Calculated properties

AlIn3PAs3 in #25, pressurized to 4 GPa by WC -> calculated band-gap energy 0.5 eV
AlRu4Ti3 in #47 by DFT-PBEsol -> DOS within ~0.2 eV of E_F 0.368 states/eV per atom
GaInAlAsP2 in #20 by DFT (r2SCAN) -> hole effective mass m_h* harmonically averaged over directions 0.262 m₀, max. Γ phonon freq. (computed cell) 425.6 cm-1, energy of mixing ΔE_mix (reference states: In2GaAsP2 and Al2GaAsP2, both in space group I-4m2) -0.187 meV per atom
CdRbCl3 in #194 by PET-OMat-S (machine-learned potential) -> volume per atom 31 Å^3/atom; vs measured: CdRbCl3 (Pnma): volume 26.90 Å³/atom (diffraction)
Pd4TiMg3 in #123 by HSEsol -> calculated band-gap energy 0.0 eV
AuMgBa in #129 by r²SCAN+rVV10 -> volume per atom 29 Å^3/atom
In4N3P in #156 by DFT (r2SCAN) -> volume per atom 18 Å^3/atom
La2AlPtGe2 in Pc by LAK -> DOS within ~0.4 eV of E_F 0.525 states/eV per atom
Ga2Mg2CaN4 in #8 by DFT-PBEsol -> calculated band-gap energy 1.7 eV
Cd2ZnO3 in #9 by TM (remark: doubtful: it includes the strain energy of another functional's geometry) -> ΔE_f -1.1 eV/atom
CaYCuZn in F-43m by HSEsol -> lowest zone-center optical phonon frequency (negative if imaginary) 72.14 cm-1
RbCsHOCl in #1 by MACE-MPA-0 (machine-learned potential) -> ΔE_f -1.7 eV/atom
PdLiP in #216 by vdW-DF-cx -> volume per atom 15 Å^3/atom
IrAl5 in Pmmm, +1.6% biaxial strain in the (010) plane by hybrid DFT (HSE06) -> calculated band-gap energy 0.0 eV
Ge9C in #160 by DFT (r2SCAN) -> volume per atom 21 Å^3/atom
CuZn2Mg3Sr6 in #65 by hybrid DFT (HSE06) -> ΔE_f 0.0 eV/atom